Calculated properties

formula  symmetry  system  functional  remark  calculated bandgap energy [eV]  experiment
InScY2N4  No. 5  -  evGW0@r²SCAN  -  1.63  -
orthorhombic perovskite ferrous titanate  -  -  TPSS  not the ground state  0.00  -
BaKP  No. 216  -  LDA  -  1.08  -
B11 AuTi  -  +1% (001) biaxial strain  r²SCAN  -  0.00  -
ZnMgPI  No. 25  -  WC  -  1.42  -
wurtzite gallium(III) phosphide  -  -  GGA-PBEsol  -  1.29  GaP (P63mc): band gap = 2.19 eV (nanostructure, film, 10 K, photoluminescence excitation)
Al4Ni2CoRh  No. 38  -  HSE  -  0.00  -
ordered Cd0.6Mg0.4Te  No. 160  +0.8% (0001) biaxial strain  r²SCAN  -  1.58  Cd0.6Mg0.4Te (alloy, F-43m): band gap = 2.35 eV (film, 5 K)